Calculated properties

[DFT (LDA)] SnZnSeTe (Pm) (remark: doubtful: it includes the strain energy of another functional's geometry): ΔE_f = -0.3 eV/atom
[hybrid DFT (HSE06)] CuAl2AsS2 (I-4m2): ΔE_f = -0.8 eV/atom
[hybrid DFT (HSE06)] HfNbZnC (P-3m1): cell volume per atom = 16 Å3/atom
[hybrid DFT (HSE06)] AlB2-type MgB2, +3% uniaxial strain along [11-20]: cell volume per atom = 10 Å3/atom [experimental value: unstrained MgB2 (P6/mmm): volume = 9.68 Å³/atom (diffraction)]
[DFT-PBEsol] BaScAu2 (P4/mmm): ΔE_f = -0.7 eV/atom
[DFT-PBEsol] In6PSb5 (C222), +6.75% shear strain between [100] and [010] (remark: without LO-TO splitting): top zone-centre optical mode = 290 cm⁻¹
[hybrid DFT (HSE06)] ScCuPtSn (F-43m): ΔE_f = -0.8 eV/atom
[DFT (r2SCAN)] hexagonal Ac2O3 (P-3m1), at 8 GPa: ε_s = 19
[hybrid DFT (HSE06)] CdPdAu6 (I4/mmm): DOS within ~0.2 eV of E_F = 0.286 states/eV per atom
[DFT (LDA)] Ba2Ag2S2Se (C2/m), +3% biaxial strain in the (001) plane, other dimensions held: energy relative to the unstrained structure = 18.41 meV atom⁻¹, mean in-plane normal stress in the tension-positive convention = 3.384 GPa
[DFT-PBEsol] NiAgTe (F-43m) (remark: without LO-TO splitting): top zone-centre optical mode = 192 cm⁻¹
[hybrid DFT (HSE06)] ScIr2Pb (Fm-3m): magnetization M = 0.3 μ_B/atom